DFT results

Crystal	Symmetry	lab value	Method	Remark	Highest optical phonon frequency at Γ [cm^-1]
tetragonal Mn5Si2	P4_12_12	-	r2SCAN meta-GGA	without LO-TO splitting	428
monoclinic ReFeSr2O6	C2/m	-	r2SCAN+U	has imaginary modes; without LO-TO splitting	729
tetragonal CdAg2I4	I-42m	-	r2SCAN+rVV10	without LO-TO splitting	145
monoclinic NbRhO4	P2/c	-	r2SCAN meta-GGA	without LO-TO splitting	769
monoclinic PaY2Cs2Se6	C2/m	-	r2SCAN+rVV10	without LO-TO splitting	206
GeSi3	P-4m2	Si0.75Ge0.25 (diamond-type random alloy, Fd-3m): highest zone-centre phonon = 502 cm⁻¹ (film, 300 K, Raman scattering)	r2SCAN meta-GGA	without LO-TO splitting	494
orthorhombic Dy2SrO4	Pnma	-	r2SCAN meta-GGA	without LO-TO splitting	619
trigonal Ge2As2Se5	P-3m1	-	r2SCAN+rVV10	has imaginary modes; without LO-TO splitting	234
cubic Ga5Cs8H15	Fd-3	-	r2SCAN meta-GGA	has imaginary modes; without LO-TO splitting	1677
Sr2CaWO6	Fm-3m	Sr2CaWO6 (P21/c): highest zone-centre phonon = 818 cm⁻¹ (powder, Raman)	r2SCAN meta-GGA	has imaginary modes; without LO-TO splitting	885
trigonal ordered Mg0.2Zn0.8Se	P3m1	-	r2SCAN meta-GGA	without LO-TO splitting	340
hexagonal Na2S	P6_3/mmc	-	r2SCAN meta-GGA	has imaginary modes; without LO-TO splitting	281
Zn3TeS2	Cc	-	r2SCAN meta-GGA	without LO-TO splitting	314
orthorhombic ordered Sn0.25Ge0.75Te	Pmn2_1	-	r2SCAN+rVV10	has imaginary modes; without LO-TO splitting	139
monoclinic PdMnY2O6	P2_1/c	-	r2SCAN+U	without LO-TO splitting	547
InTe	R3m	-	r2SCAN+rVV10	without LO-TO splitting	206
Cd2Os2O7	Fd-3m	highest zone-centre phonon = 774.3 cm⁻¹ (cubic pyrochlore, single crystal, 15 K, Raman scattering)	r2SCAN meta-GGA	without LO-TO splitting	816
orthorhombic C4H4CdN10	Pbcn	-	r2SCAN+rVV10	without LO-TO splitting	3595
SrCa2Se3	P-3m1	-	r2SCAN+rVV10	without LO-TO splitting	256
scheelite-type TcAgO4	I4_1/a	-	r2SCAN meta-GGA	without LO-TO splitting	896
monoclinic Fe3Na5F14	P2_1/c	-	r2SCAN+U	has imaginary modes; without LO-TO splitting	608
Bi3GaO6	P21/c	-	r2SCAN meta-GGA	has imaginary modes; without LO-TO splitting	557
monoclinic TiFe2Ca3O8	P2_1	-	r2SCAN+U	without LO-TO splitting	775
orthorhombic NiN3O9	Ima2	-	r2SCAN+U	without LO-TO splitting	1500